formula  symmetry  case  observed  theory  remark  result
W2NiRhB2  Pmn21  (010) surface, no spin  -  r2SCAN meta-GGA  -  surface energy per unit area 3.1 J m⁻²
BaCaTi2O6  C2/c, no. 15  -  -  HSE06 hybrid DFT  -  ΔH_f -3.2 eV/atom
CsNaO  R-3m  -  -  r2SCAN+rVV10  -  mass per unit volume 4.24 g/cm3; decomposition energy (negative if stable) 15 meV per atom; cohesive energy per atom 2.86 eV/atom
La3Ni2Cu9  Immm, no. 71  (001) slab, spin-unpolarized  -  r2SCAN meta-GGA  -  workfunction 3.0 eV
Li4Pt21Cu14  C2/m  -  -  r2SCAN meta-GGA  -  shear modulus 77 GPa; Young's modulus E 204 GPa
Ba3GeO5  P4/ncc  (101) surface  -  r2SCAN meta-GGA  -  ΔE_ads of undissociated H2 at the r²SCAN level -0.14 eV
RbCa2La2BiFe2TiO12  P-1, no. 2  -  -  r2SCAN meta-GGA  -  atomic volume 14 Å3/atom
Cu3PS4  I-42m  -  -  r2SCAN meta-GGA  -  B_0 89 GPa
ScHf6Zr3N12  P2/m, no. 10  -  -  DFT-LDA  -  mass per unit volume 9.66 g/cm3; decomposition energy (negative if stable) 24 meV per atom; density of states at the Fermi energy 0.24 per eV per atom
NiIrO4  Cmmm, no. 65  neutral v_O, O-rich  -  r2SCAN meta-GGA  -  E_form 2.5 eV
LiUO3Cl  Imma, no. 74  -  -  r2SCAN+rVV10  -  calculated direct gap E_g^dir 2.12 eV
Sr6Ce2O9  Cmcm  -  -  r2SCAN meta-GGA  -  mass per unit volume 5.44 g/cm3; decomposition energy (negative if stable) 28 meV per atom; cohesive energy per atom 5.75 eV/atom
aluminum tetraoxycarbide (Al4CO4)  Cc, no. 9  -  Al4CO4 (Cmc21): volume 12.46 Å³/atom (diffraction)  r2SCAN meta-GGA  -  atomic volume 12 Å3/atom
beta-calcium metasilicate  P-1, no. 2  -  -  an estimate of Ce³⁺'s light (r2SCAN+U ΔSCF and a learned potential's force constants, scaled to measurement)  -  estimated E_em (Ce³⁺, 5d→4f) 3.45 eV
La24OTe45I  Cm, no. 8  (001) slab  -  r2SCAN meta-GGA  on the OTe10I side of (001), with the saddle 0.56 eV below the gas  r²SCAN barrier height E_b for dissociative chemisorption of gaseous NH3 0.00 eV
WNi6Sn  P21/m, no. 11  -  -  r2SCAN meta-GGA  -  mass per unit volume 11.28 g/cm3; cohesive energy per atom 4.97 eV/atom; density of states at the Fermi energy 0.556 per eV per atom
Y2Mn3Te3O18  R32, no. 155  -  -  r2SCAN+rVV10  -  ΔH_f -2.0 eV/atom
CuNbMo2Se6  P2/m, no. 10  -  -  HSE06 hybrid DFT  -  calculated direct gap E_g^dir 0.84 eV
Hf3Si2C  Cmmm  -  -  r2SCAN meta-GGA  -  mass per unit volume 10.66 g/cm3; cohesive energy per atom 6.78 eV/atom; density of states at the Fermi energy 0.193 per eV per atom
Ti30WMo6N39  P-31m, no. 162  -  -  DFT (PBEsol)  -  shear modulus 187 GPa; Young's modulus E 462 GPa
sodium gallate (NaGaO2)  Pnma, no. 62  -  -  HSE06 hybrid DFT  -  calculated E_g 4.3 eV
TaWSi4  P4/mmm, no. 123  -  -  r2SCAN meta-GGA  -  ΔH_f -0.3 eV/atom
Na17Li3H2(CH3)2(CN2)8  P1  -  -  HSE06 hybrid DFT  -  calculated E_g 5.0 eV
Pb2Sc9N6S2  P-3m1  -  -  r2SCAN meta-GGA  -  ΔH_f -1.8 eV/atom
L10 PtZn  -  (102) slab  -  r2SCAN meta-GGA  -  surface energy per unit area 1.7 J m⁻²
BaSrAs2  P-62m  -  -  r2SCAN meta-GGA  -  ΔH_f -1.3 eV/atom
LiLu2AgO4  P-3m1, no. 164  -  -  r2SCAN+rVV10  -  calculated E_g 3.1 eV
Ga3AlO6  P21/m  carriers: electrons  -  HSE06 hybrid DFT  -  min[E_CB2(k) − E_CB1(k)] for k near the CBM (HSE06, up to 5 eV) 1.64 eV
Mg2TeO5  Cmcm, no. 63  -  -  HSE06 hybrid DFT  -  net magnetic moment μ 0.0 μB per atom
KIr4Al3As  P4/nmm, no. 129  -  -  HSE06 hybrid DFT  -  calculated E_g 0.0 eV
CaPd3  P63/mmc, no. 194  -  -  r2SCAN meta-GGA  -  ΔH_f -0.5 eV/atom
Ba6OSe2F6  P-31m, no. 162  -  -  HSE06 hybrid DFT  -  calculated direct gap E_g^dir 4.37 eV